Computed values

Compound; Space group; System; Method; Remark; Result; expt.
chalcopyrite CGSe; -; -; DD-PBE0; -; "calculated widest gap near the Fermi level 0.880 eV; calculated gap between filled and empty levels 0.880 eV"; band gap = 1.72 eV (chalcopyrite)
Rb2Ti6O13; C2/m; neutral Ti vacancy (site 1 of 3), 42-atom cell; HISS; -; "calculated widest gap near the Fermi level 3.877 eV; calculated gap between filled and empty levels 3.877 eV; net spin moment of the cell 2 μB; largest spin moment on one atom 0.684 μB"; -
ilmenite zinc tin trioxide; -; beryllium on the tin site, 1 out of 8; HSE; -; "calculated widest gap near the Fermi level 1.836 eV; calculated gap between filled and empty levels 1.261 eV; net spin moment of the cell 2 μB; largest spin moment on one atom 0.583 μB"; undoped ZnSnO3 (R-3): optical gap = 3.7 eV (at an unstated temperature, by optical absorption)
Pb6S5Te; P-3m1, no. 164; neutral lead vacancy (site 2 of 3), periodic cell with 36 atoms; HSE; doubtful: a hybrid seldom loses a moment, so this one has probably kept a false state from its start; "calculated widest gap near the Fermi level 1.096 eV; net spin moment of the cell 0.000 μB; largest spin moment on one atom 0.000 μB"; -
lanthanum yttrium sulfide; P21/m, no. 11; arsenic on the sulfur site (5-fold site), 1 out of 24; HSE; -; "calculated widest gap near the Fermi level 1.254 eV; calculated gap between filled and empty levels 1.254 eV; net spin moment of the cell 1 μB; largest spin moment on one atom 0.489 μB"; -
layered lithium niobite; -; -; DSH; -; "calculated widest gap near the Fermi level 2.598 eV; calculated gap between filled and empty levels 2.598 eV"; -
LiOsCl6; C2/m, no. 12; neutral chlorine-on-lithium antisite, periodic cell with 32 atoms; PBE0; -; "calculated widest gap near the Fermi level 2.549 eV; calculated gap between filled and empty levels 2.549 eV; net spin moment of the cell 0.000 μB; largest spin moment on one atom 1.853 μB"; -
BaSc2ZrO6; Pmn21, no. 31; lanthanum on the barium site, 1 out of 4; HSE; -; "calculated widest gap near the Fermi level 4.869 eV; calculated gap between filled and empty levels 0.018 eV; net spin moment of the cell 1 μB; largest spin moment on one atom 0.108 μB"; -
Rb2HfClBr5; I4mm; neutral Br-on-Cl antisite, 36-atom cell; DD-r2SCANH; -; "calculated widest gap near the Fermi level 5.847 eV; calculated gap between filled and empty levels 5.847 eV"; -
Cd5HgTe6; P1, no. 1; -; HSE; -; "calculated widest gap near the Fermi level 1.160 eV; calculated gap between filled and empty levels 1.160 eV"; -
Mg2SnZnO4; Pm, no. 6; -; HSE; -; "calculated widest gap near the Fermi level 2.132 eV; calculated gap between filled and empty levels 2.132 eV"; -
Zn8BS9; R3m, no. 160; two widely spaced dopants; r²SCAN; -; "calculated widest gap near the Fermi level 2.650 eV; calculated gap between filled and empty levels 0.000 eV"; -
ordered BaCd0.5Zn0.5OS; P3m1, no. 156; neutral sulfur vacancy (next to 3 Zn), periodic cell with 32 atoms; GGA-PBEsol; -; "calculated widest gap near the Fermi level 1.427 eV; calculated gap between filled and empty levels 1.427 eV"; -
Ge4SSe3; Pc; neutral Ge vacancy (site 4 of 4), 32-atom cell; EV93; -; "calculated widest gap near the Fermi level 0.845 eV; calculated gap between filled and empty levels 0.341 eV"; GeS0.25Se0.75 (alloy, Pnma): band gap = 1.27 eV (nanostructure, diffuse reflectance)
Pt3TeS2Se3; -; arsenic on the selenium site (site 3 of 3) in a sheet, 1 out of 9; WC; -; "calculated widest gap near the Fermi level 0.919 eV; calculated gap between filled and empty levels 0.000 eV"; -
trilead tetraoxide; Pbam, no. 55; -; LAK; -; "calculated widest gap near the Fermi level 1.423 eV; calculated gap between filled and empty levels 1.423 eV"; Pb3O4 (red lead, P42/mbc): band gap = 2.14 eV
GaAl3P3As; Pm; neutral As vacancy, 32-atom cell; HSEsol; doubtful; "calculated widest gap near the Fermi level 1.253 eV; net spin moment of the cell 0.003 μB; largest spin moment on one atom 0.001 μB"; -
ordered Cd0.75Zn0.25S0.75Te0.25; R3m, no. 160; selenium on the tellurium site, 1 out of 4; WC; -; "calculated widest gap near the Fermi level 0.678 eV; calculated gap between filled and empty levels 0.678 eV"; -
chalcopyrite copper aluminium disulphide; -; arsenic on the copper site, 1 out of 10; BEEF-vdW; -; "calculated widest gap near the Fermi level 1.211 eV; calculated gap between filled and empty levels 1.211 eV"; undoped CuAlS2 (chalcopyrite, I-42d): band gap = 3.5 eV
MgZn3Sn2SO7; Cm, no. 8; middle pair; r²SCAN; -; "calculated widest gap near the Fermi level 1.942 eV; calculated gap between filled and empty levels 1.942 eV"; -
Ba3La4O9; R3, no. 146; -; GGA-PBEsol; -; "calculated widest gap near the Fermi level 2.895 eV; calculated gap between filled and empty levels 2.895 eV"; -
cubic BAs; F-43m; Pt substituting for B, 1 in 27; HSE12s; -; "calculated widest gap near the Fermi level 0.234 eV; calculated gap between filled and empty levels 0.000 eV"; undoped BAs (zincblende, F-43m): band gap = 1.82 eV
K2PdS2; Cmc21; neutral S vacancy (site 1 of 2), 30-atom cell; HSE; -; "calculated widest gap near the Fermi level 1.174 eV; calculated gap between filled and empty levels 1.174 eV"; -
CuAlF6; R-3, no. 148; neutral aluminum vacancy, periodic cell with 32 atoms; RS-DDH; -; "calculated widest gap near the Fermi level 2.340 eV; calculated gap between filled and empty levels 2.340 eV; net spin moment of the cell 5 μB; largest spin moment on one atom 1.274 μB"; -